| formula | symmetry | case | experiment | theory | calculated energy band gap [eV] |
|---|---|---|---|---|---|
| Janus SnSSe | - | uniaxial strain ∥ [112̄0]: +3.6% | SnSSe (alloy, P-3m1): band gap 1.59 eV (nanostructure, diffuse reflectance) | HSE06 | 1.14 |
| Cu₂ZnSnS₃Se | P1 | P1 chemical order, 42% hetero-pairs | - | PBE0 | 1.90 |
| CdCl₂ | - | nanosheet | - | SCAN | 4.61 |
| cotunnite HfO₂ | - | -0.75% (100) biaxial strain | HfO2 (phase not stated): band gap 6.0 eV (gate dielectric) | r2SCAN+rVV10 | 3.82 |
| Ba₂PbTi₃O₉ | P4/mmm | - | - | B3LYP | 3.49 |
| HfSnO4 | P-4m2 | - | - | GW (G₀W₀@PBE) | 3.18 |
| WSeTe | P3m1 | - | - | r²SCAN | 0.30 |
| LiBaBi | P6̄m2 | - | - | GW (G₀W₀@PBE) | 0.81 |